Calculated properties

Calculations on ZrNbC (P2/m) with PET-OMat-S (machine-learned potential) (remark: without LO-TO splitting) yield a highest-frequency Γ mode without LO–TO splitting of 622 1/cm.

Calculations on a sheet of Sn2SeS3 (+0.75% biaxial strain in its plane) with PBE yield a lowest zone-center optical phonon frequency (negative if imaginary) of 65.02 1/cm.

Calculations on TiCoAl2 (Fm-3m) with PW91 yield a magnetization M of 0.34 μB/atom.

With LDA, we obtain for tolbachite (CuCl2) (C2/m) a magnetization M of 0.00 μB/atom.

Calculations on NaCdP (P63mc) with HSE06@PBE yield a theoretical smallest valence-to-conduction band gap at the same k-point of 0.786 eV.

In the lab, Ta (P-421m) shows a volume of 18.34 Å³/atom (diffraction). Calculations on face-centered cubic Ta with PBE yield a volume per atom of 18.8 Å3/atom.

With PBEsol, we obtain for SnSi6C7 (R3m) (at 8 GPa) a hole conductivity effective mass (directional harmonic mean) of 0.576 m_e.

Calculations on Na2LiS3 (Amm2) with RPBE (remark: doubtful: it includes the strain energy of another functional's geometry) yield a formation energy of -0.83 eV/atom.